Computed values

Within PBEsol, tetragonal PbGe (I-4m2) is found to have a density of states within about 0.2 eV of the Fermi energy of 0.494 states/eV per atom and a Fermi velocity averaged over the Fermi surface of 11.90 10⁵ m/s.
Within r2SCAN, InGa2Al2N5 (R3m) (-2.4% biaxial strain in the (11-20) plane) is found to have a mean atomic volume of 11.4 Å³ per atom.
Within PBEsol+U, TiGeSi2O8 (P3m1) (at 10 GPa) is found to have an electron effective mass m* of 0.93 m_0.
Within LDA, ceria (cerium dioxide) (Fm-3m) is found to have a Poisson's ratio from the Hill-averaged bulk and shear moduli of 0.314, a longitudinal wave speed cL in a polycrystal of 6.599 km/s, a transverse acoustic velocity vT in polycrystalline form of 3.434 km/s and an elastic Debye temperature θD of 488.1 K. Experiment gives CeO2 (Fm-3m) a Poisson's ratio of 0.3 (fluorite), a longitudinal speed of sound of 6.357 km/s (cubic fluorite, ceramic, ultrasonic time of flight in Paris-Edinburgh press), a transverse speed of sound of 3.39 km/s (cubic fluorite, ceramic, ultrasonic time of flight in Paris-Edinburgh press) and a Debye temperature of 455 K (polycrystal, calorimetric, T^3 term of the heat capacity below 10 K).